When Zr₅NaN₇ (space group Cmcm, orthorhombic) is calculated with DFT-HSE06, the calculated band gap is 0.79 eV. We ran DFT-r2SCAN on PtRu(1 0 2) (space group P4/nmm, tetragonal) and found that its work function is 5.33 eV. We ran DFT-r2SCAN on Zr₈BiTe₁₅ (space group Cm, monoclinic) and found that its density is 6.13 g/cm³, its energy above competing phases is 30 meV/atom, its cohesive energy is 4.40 eV/atom and its states at Fermi level is 0.24 per eV per atom. When Sr3Lu(BO3)3 (space group P1) is calculated with DFT-HSE06, the formation energy is -3.02 eV per atom. We ran DFT-r2SCAN on Ti₃Sc₂N₃ (space group P6₃/mmc, hexagonal) and found that its bulk modulus is 177 GPa. When PdZrHf (space group P4/nmm, tetragonal) is calculated with DFT-PBEsol, the density is 10.88 g/cm³, the energy above competing phases is 41 meV/atom and the states at Fermi level is 0.72 per eV per atom. We ran DFT-r2SCAN on Cu₂TiScAs₃ (space group R3m, rhombohedral) and found that its bulk modulus is 109 GPa. We ran DFT-r2SCAN on Al₂₄OsRe₂₃Si₂₄ (space group Amm2, orthorhombic) and found that its volume is 13.4 Å³ per atom. We ran r2SCAN+rVV10 on GaIn₅TlO₉F₃ (space group P1, triclinic) and found that its shear modulus is 57 GPa and its Young's modulus is 152 GPa. When Al₄Au₃Pt(101̄1) (space group R3, rhombohedral) is calculated with DFT-r2SCAN, the surface energy is 0.70 J/m². When Mn4Ge3Si (space group R3) is calculated with DFT-r2SCAN, the density is 7.34 g/cm³, the energy above competing phases is 113 meV/atom, the cohesive energy is 3.76 eV/atom and the states at Fermi level is 0.45 per eV per atom. We ran DFT-r2SCAN on the (011) surface of CsCuThSe2S (space group Cmcm) and found that its surface energy is 0.45 J/m². We ran HSE06, as a correction to r2SCAN+rVV10 on Nb₃NiF₁₈(0001) (space group R3̄, rhombohedral) and found that its ionisation energy by HSE06 is 11.83 eV and its electron affinity by HSE06 at the most stable face is 8.53 eV. When the (112) surface of In5Bi3O (space group I4/mcm) is calculated with r2SCAN+rVV10, the surface energy is 0.45 J/m². We ran DFT-r2SCAN on TaLi₄N₃ (space group Ibca, orthorhombic) and found that its volume is 10.4 Å³ per atom. In the lab, it shows a volume of 10.57 Å³/atom (diffraction). We ran DFT-r2SCAN on Co₉Ge₂Si(0 0 1) (space group Immm, orthorhombic) and found that its surface energy is 1.65 J/m². When ZrSi (space group Immm, orthorhombic) is calculated with DFT-r2SCAN, the magnetic moment is 0.00 μB per atom. We ran a search for hops corrected in HSE06 (with a learned potential, which alone relaxed some or all structures) on Li2O (space group Fm-3m) (ion: Li, by: vacancy, directions: 3) and found that its migration barrier for Li by vacancies in all three directions, by HSE06 is 0.27 eV. We ran DFT-r2SCAN on the (100) surface of K3BiS3 (space group P213) and found that its surface energy is 0.27 J/m². We ran DFT-r2SCAN on GaInO₃ (space group Pna2₁, orthorhombic) and found that its formation energy is -1.93 eV per atom. When ScLiTe₂(101̄3) (space group P3m1, trigonal) is calculated with DFT-r2SCAN, the surface energy is 0.36 J/m². When Nb₁₂TiSe₂₅ (space group R3m, rhombohedral) is calculated with r2SCAN+rVV10, the formation energy is -1.03 eV per atom. We ran DFT-r2SCAN on the (023) surface of La3CuO (space group Cmcm) (remark: perhaps lowered by a distortion) and found that its surface energy is 0.80 J/m². We ran a hybrid's calculation of manganese's light (HSE06 ΔSCF on r2SCAN+U's structure, scaled to measurement) on Ca3Al2Si3O12 (space group Ia-3d) (ion: Mn4+) and found that its energy of Mn⁴⁺'s ²E line is 1.82 eV.